According to r²SCAN, Br3 In1 K1 (R3) (same cell size and shape as KInCl3) has a calculated minimum direct band gap of 1.429 eV.
According to r²SCAN, C2H8CaN2O4Te2 (P21/c) (under an applied pressure of 8 GPa) has a calculated minimum direct band gap of 3.223 eV.
At the r2SCAN+D3(BJ) level, SnTeS4 (P2/m) (+3% shear strain between [100] and [010]) shows a calculated minimum direct band gap of 1.314 eV.
According to HSE06, Ba3Sn2O7 (Cmmm) (-2.4% biaxial strain in the (100) plane) has a calculated minimum direct band gap of 3.767 eV.
At the MVS level, Br1 Ga1 N1 (C2/m) shows a calculated minimum direct band gap of 3.089 eV.
At the r2SCAN+D3(BJ)-ATM+SOC level, C4 O1 S5 (Pc) (under an applied pressure of 2 GPa) shows a calculated minimum direct band gap of 1.680 eV.
At the SCAN level, Ag2 Pb1 S3 (Cmc21) (remark: doubtful: the gap is so narrow that the bands may be crossed or inverted) shows a calculated minimum direct band gap of 0.044 eV.
According to LDA, C5H5FIN (P21/m) (at 4.5 GPa) has a calculated minimum direct band gap of 1.817 eV.
According to r2SCAN+D3(BJ), stishovite (silicon(IV) oxide) has a calculated minimum direct band gap of 6.756 eV. As measured, it has an optical gap of 8.75 eV (single crystal, 290 K, optical absorption threshold).
According to HSE06, Hg3Be2S5 (R3m) has a calculated minimum direct band gap of 1.132 eV.
According to HSE06, Al1 Sb1 Si1 (P3m1) (-3% (11-20) biaxial strain) has a calculated minimum direct band gap of 0.383 eV.
According to HSE06, Pb1 S3 (P21/m) (under an applied pressure of 1.5 GPa) has a calculated minimum direct band gap of 0.503 eV and a median optical excitation energy of 2.380 eV.
According to r²SCAN, As1 Ca1 O6 Sb1 (P-31m) (same cell size and shape as SrSbAsO6) has a calculated minimum direct band gap of 3.396 eV.
At the DD-r2SCANH level, C3 Cd2 Hg1 N6 (C2/m) shows a calculated minimum direct band gap of 3.198 eV.
According to r2SCAN+D3(BJ)-ATM, 27H-SiC (P3m1) (+1% biaxial strain in the (0001) plane, other dimensions held) has a calculated minimum direct band gap of 3.483 eV. In the lab, unstrained SiC (3C, F-43m) shows a smallest direct gap of 6.0 eV (298 K).
According to HSE06+D3(BJ), C46H26Br6N8O12 (P-1) has a calculated minimum direct band gap of 2.276 eV.